First-principles data

According to HSE06 hybrid DFT, lead hafnate in R3c has a calculated energy gap of 4.08 eV. Experiment gives PbHfO3 (perovskite, Pbam) a band gap of 3.4 eV (optical measurement). At the HSE06 hybrid DFT level, thorium oxycarbonate in Amm2 shows a calculated energy gap of 6.18 eV.